DFT results

r2SCAN meta-GGA gives Sr2ZnGe2 (C2/m) a mean Bader basin volume (Sr) of 20.5 Å³, a mean Bader basin volume (Zn) of 20.3 Å³ and a mean Bader basin volume (Ge) of 32.4 Å³.
r2SCAN meta-GGA predicts that ZrNi5Zn7 (Imm2) has a states at the Fermi level per eV per atom of its element (Zr 4d) of 1.59, a states at the Fermi level per eV per atom of its element (Ni 3d) of 0.60 and a states at the Fermi level per eV per atom of its element (Zn 3d) of 0.013.
r2SCAN meta-GGA gives SrTiNi2 (P4/mmm) a volume of 17.6 Å³ per atom.
r²SCAN+U gives V3O5F3 (Cc) a mean electron mass of 3.10 electron masses.
HSE06 hybrid DFT predicts that TlCrBr2F (P4/mmm) has a computed least direct gap of 2.71 eV.
r2SCAN meta-GGA gives Ce2NbReN6 (P21/c) an energy of formation of -1.18 eV per atom.
HSE06 hybrid DFT predicts that BaLaCuTeSe2 (Cmcm) has a computed least direct gap of 1.86 eV, a computed band gap with spin-orbit coupling of 1.56 eV and a computed least direct gap with spin-orbit coupling of 1.71 eV.
r2SCAN meta-GGA gives La6RuRh2Pt (R3) a reflectance (450 nm) of 50 %, a reflectance (550 nm) of 50 %, a reflectance (633 nm) of 50 % and a reflectance (650 nm) of 51 %.
r2SCAN meta-GGA predicts that LaScPd3 (P21/c) has an electrons per atom (filled shells, La 5d) of 2.1, a band centre from the Fermi level (filled shells, La 5d) of -2.44 eV, an electrons per atom (filled shells, La 4f) of 0.2, a band centre from the Fermi level (filled shells, La 4f) of -2.41 eV, an electrons per atom (filled shells, Sc 3d) of 1.7 and a band centre from the Fermi level (filled shells, Sc 3d) of -2.39 eV.
HSE06 hybrid DFT gives zircon-type ThGeO4 a computed band gap of 5.82 eV.
r2SCAN meta-GGA predicts that Ru2InP (Pmmn) has a volume of 15.9 Å³ per atom.
r²SCAN+rVV10 gives V2O5 (Cmcm) a volume of 14.0 Å³ per atom. As measured, V2O5 (Pmmn) has a volume of 12.91 Å³/atom (diffraction).
r2SCAN meta-GGA gives RuAsP (Pmn2_1) a gap slope with pressure of -0.3 meV/GPa, a computed gap slope with log volume of 0.06 eV, a computed least direct gap slope with log volume of -1.34 eV and a hydrostatic bulk modulus of 177 GPa.
r²SCAN+rVV10 predicts that Cs2Er2PuS6 (C2/m) has a mean electron mass of 40.00 electron masses.
r²SCAN+rVV10 shifted to the HSE06 gap predicts that C13H15BrF4N2 (Cc) has an onset of direct absorption at 1 per μm of 4.20 eV, a computed onset above band gap of 0.07 eV, an onset of direct absorption at 10 per μm of 5.14 eV, a direct absorption at 589 nm of 0.00 per μm and an efficiency of an ideal solar cell 0.5 μm thick by direct absorption of 0.0 %.
r2SCAN meta-GGA predicts that TiPdAu4 (C2/m) has a bulk modulus of 170 GPa.